compound, space group, system, theory, remark, highest zone-center phonon [cm⁻¹], measured
Ti2AuC, R-3m, -, DFT (PBEsol), without LO-TO splitting, 640, -
AuGaTe2, I-42d, +2.4% uniaxial strain along [110], r2SCAN meta-GGA, without LO-TO splitting, 195, -
B2NP, Pmn21, -, PET-MAD-S 1.6+D3(BJ) (machine-learned potential), without LO-TO splitting, 1035, -
PtCu4, I4/m, -, DFT (PBEsol), without LO-TO splitting, 228, -
Hg3ZnTe4, R3m, -, Stillinger-Weber (force field), without LO-TO splitting, 262, -
BaPBiO6, P312, on the lattice of BaVBiO6, DFT (PBEsol), without LO-TO splitting, 668, -
Ag2Mg2Ca, I4/mmm, -, N12, without LO-TO splitting, 278, -
hydrogen, Pa-3, at 1 GPa, vdW-DF, without LO-TO splitting, 4340, H2 (P63/mmc) at ambient pressure: highest zone-centre phonon 4150 cm⁻¹ (coherent Raman spectroscopy of the Q1(0) vibron)